DFT results

We ran SevenNet-l3i5 (machine-learned potential) on ZrSi2 (space group Cmcm) (-0.5% biaxial strain in the (001) plane) and found that its V/N is 16.8 Å^3/atom. As measured, unstrained ZrSi2 (Cmcm) has a volume of 16.79 Å³/atom (diffraction).
When PbZnNCl (space group P3m1) (-3% biaxial strain in the (0001) plane) is calculated with rev-vdW-DF2, the V/N is 21.7 Å^3/atom.
When ordered Sc₀.₅In₀.₅N (space group R3̄m, no. 166) is calculated with MACE-MPA-0 (machine-learned potential), the V/N is 12.2 Å^3/atom.
When B7N4P3 (space group R3m) is calculated with DFT (PBEsol), the V/N is 8.2 Å^3/atom.
We ran PET-OMAD-S (machine-learned potential) on ordered Mg₀.₇₅Zn₀.₂₅O (space group P3m1, no. 156) ((112̄0) biaxial strain, ε = -1.5%) and found that its V/N is 11.7 Å^3/atom.
When hafnium niobium nitride (HfNbN₂) (space group P6̄m2, no. 187) is calculated with DFT (PBE), the V/N is 13.1 Å^3/atom.
When intermetallic Fe₂Ni (space group I4/mmm, no. 139) is calculated with PET-OMat-S (machine-learned potential), the V/N is 11.4 Å^3/atom.
We ran DFT (r2SCAN) on titanium vanadium carbide (TiVC₂) (space group P4/mmm, no. 123) and found that its V/N is 9.5 Å^3/atom.
We ran r2SCAN+SOC on L12 LaPb₃ (space group Pm3̄m, no. 221) ((001) biaxial strain, ε = +2%) and found that its V/N is 30.7 Å^3/atom. As measured, unstrained LaPb3 (Pm-3m) has a volume of 30.16 Å³/atom (diffraction).
When anatase-type ZrO2 (space group I41/amd) (-1% biaxial strain in the (110) plane) is calculated with PET-MAD-S 1.6+D3(BJ) (machine-learned potential), the V/N is 14.2 Å^3/atom. As measured, unstrained ZrO2 (P21/c) has a volume of 11.74 Å³/atom (diffraction).
When tantalum oxide (Ta₂O₅) (space group Pbam, no. 55) is calculated with MACE-MPA-0 (machine-learned potential), the V/N is 17.4 Å^3/atom. As measured, Ta2O5 (Pmmm) has a volume of 12.73 Å³/atom (diffraction).
When ruthenium niobium oxide (RuNbO₄) (space group Cmmm, no. 65) ((001) biaxial strain, ε = +2%) is calculated with DFT (PBE), the V/N is 11.6 Å^3/atom.